Computed values

compound	space group	system	theory	remark	result	expt.
fluorite-type cobalt disilicide	-	-	DFT-PBE	-	lowest optical phonon at the zone centre (negative if imaginary) 324.9 cm⁻¹	-
InAlO3	R3m	-	DFT-PBE	-	lowest optical phonon at the zone centre (negative if imaginary) 178.0 cm⁻¹	-
zinc-blende CdTe	F-43m	+1% uniaxial strain along [001]	DFT (LDA)	-	lowest optical phonon at the zone centre (negative if imaginary) 152.7 cm⁻¹	-
rhombohedral GaInAsSb	R3m	-	vdW-DF-cx	-	lowest optical phonon at the zone centre (negative if imaginary) 39.97 cm⁻¹	-
tetragonal CaMgBiF	P4/nmm	-	DFT-PBEsol	-	lowest optical phonon at the zone centre (negative if imaginary) 65.12 cm⁻¹	-
monoclinic Si2GeO6	C2	-0.8% biaxial strain in the (010) plane	MACE-MPA-0 (machine-learned potential)	-	lowest optical phonon at the zone centre (negative if imaginary) 117.8 cm⁻¹	-
trigonal platinum disulphide	P-3m1	-0.8% uniaxial strain along [1-100]	PET-MAD-S 1.6+D3(BJ) (machine-learned potential)	doubtful: it relaxed to a cell whose proportions differ from the given one's by over 8%	lowest optical phonon at the zone centre (negative if imaginary) 303.5 cm⁻¹	-
rhombohedral ScZnAlO4	R3m	-	MACE-MPA-0 (machine-learned potential)	-	lowest optical phonon at the zone centre (negative if imaginary) 86.60 cm⁻¹	-
WC-type MoN	P-6m2	-	SevenNet-l3i5 (machine-learned potential)	-	lowest optical phonon at the zone centre (negative if imaginary) 311.5 cm⁻¹	-
rhombohedral ordered Mg0.75Zn0.25O	R-3m	+0.5% uniaxial strain along [11-20]	rigid-ion Morse (force field)	-	lowest optical phonon at the zone centre (negative if imaginary) 129.9 cm⁻¹	-
rutile GeO2	P42/mnm	-2% biaxial strain in the (001) plane	DFT-PBE	-	lowest optical phonon at the zone centre (negative if imaginary) 147.6 cm⁻¹; mean electronic relative permittivity 4.476; long-wavelength refractive index (mean over directions) 2.116	unstrained GeO2 (P42/mnm): electronic permittivity 4.4 (along c); unstrained GeO2 (tetragonal, rutile, P42/mnm): refractive index 2.05
tetragonal ordered Zr0.5Hf0.5O2	P-4m2	at 3 GPa	DFT-PBE	-	lowest optical phonon at the zone centre (negative if imaginary) 78.53 cm⁻¹	-
ordered InTe0.5Se0.5	-	two-dimensional structure, +2% uniaxial strain in its plane, at right angles to a shortest lattice vector, other dimensions held	DFT-PBEsol	-	lowest optical phonon at the zone centre (negative if imaginary) 33.25 cm⁻¹	-
monoclinic ordered Sn0.2Si0.3Ge0.5	C2	-	GFN1-xTB (tight binding)	-	lowest optical phonon at the zone centre (negative if imaginary) 56.22 cm⁻¹	-
Hf3ZrO8	Cmmm	-	DFT-PBEsol	-	lowest optical phonon at the zone centre (negative if imaginary) -211.4 cm⁻¹	-
In2GaSb3	P3m1	-	DFT-PBEsol	-	lowest optical phonon at the zone centre (negative if imaginary) 29.82 cm⁻¹	-
ZrWSi4	F222	-	PET-MAD-S 1.6 (machine-learned potential)	-	lowest optical phonon at the zone centre (negative if imaginary) 148.7 cm⁻¹	-
hexagonal Zr5Bi3As	P63/mcm	-	MACE-MPA-0 (machine-learned potential)	-	lowest optical phonon at the zone centre (negative if imaginary) 60.93 cm⁻¹	-
trigonal ordered In0.5Ga0.5P	P3m1	-	DFT (LDA)	-	lowest optical phonon at the zone centre (negative if imaginary) 59.77 cm⁻¹	-
cubic caesium chloride	Pm-3m	-4.5% biaxial strain in the (110) plane	AM05	-	lowest optical phonon at the zone centre (negative if imaginary) 74.73 cm⁻¹	-
AgBiF4	R-3m	on the lattice of NaBiF4	DFT (LDA)	-	lowest optical phonon at the zone centre (negative if imaginary) 39.24 cm⁻¹; mean electronic relative permittivity 3.613; long-wavelength refractive index (mean over directions) 1.901; birefringence (extraordinary less ordinary index) 0.076	-
orthorhombic CoNiAl2	Pmn21	-	PET-OMat-S (machine-learned potential)	-	lowest optical phonon at the zone centre (negative if imaginary) 65.65 cm⁻¹	-
indium mononitride	-	+1% biaxial strain in the (10-10) plane	DFT-PBEsol	-	lowest optical phonon at the zone centre (negative if imaginary) 82.61 cm⁻¹	-
caesium silver antimony chloride double perovskite	-	+3% biaxial strain in the (001) plane, other dimensions held	DFT-PBEsol	-	lowest optical phonon at the zone centre (negative if imaginary) 22.56 cm⁻¹; mean electronic relative permittivity 4.543; long-wavelength refractive index (mean over directions) 2.132; birefringence (extraordinary less ordinary index) 0.063	-
YPtSb	F-43m	+2% biaxial strain in the (001) plane	r²SCAN+SOC	-	lowest optical phonon at the zone centre (negative if imaginary) 115.5 cm⁻¹	-
half-Heusler MgCuSb	F-43m	-0.75% biaxial strain in the (001) plane	AM05	-	lowest optical phonon at the zone centre (negative if imaginary) 171.3 cm⁻¹	-
SrO2	I4/mmm	-	r²SCAN+rVV10	-	lowest optical phonon at the zone centre (negative if imaginary) 129.3 cm⁻¹	-
trigonal InGaAl2P4	P3m1	+1.5% biaxial strain in the (0001) plane	PET-OMat-S (machine-learned potential)	-	lowest optical phonon at the zone centre (negative if imaginary) 56.64 cm⁻¹	-
tetragonal lead(II) titanate	-	-0.5% biaxial strain in the (110) plane	DFT-PBEsol	-	lowest optical phonon at the zone centre (negative if imaginary) 87.33 cm⁻¹; mean electronic relative permittivity 7.250; long-wavelength refractive index (mean over directions) 2.692	unstrained PbTiO3 (P4mm): electronic permittivity 7 (300 K); unstrained PbTiO3 (tetragonal, P4mm): refractive index 2.75 (at 589 nm)
2H-SiC	P63mc	-1.5% uniaxial strain along [11-20], other dimensions held	SevenNet-l3i5 (machine-learned potential)	-	lowest optical phonon at the zone centre (negative if imaginary) 234.5 cm⁻¹	-
ZrV2TaSi8	C222	-	PET-OMat-S (machine-learned potential)	-	lowest optical phonon at the zone centre (negative if imaginary) 109.7 cm⁻¹	-
cinnabar (mercury(II) sulfide)	-	-2.25% biaxial strain in the (10-10) plane	PET-MAD-S 1.6+D3(BJ) (machine-learned potential)	-	lowest optical phonon at the zone centre (negative if imaginary) 40.19 cm⁻¹	-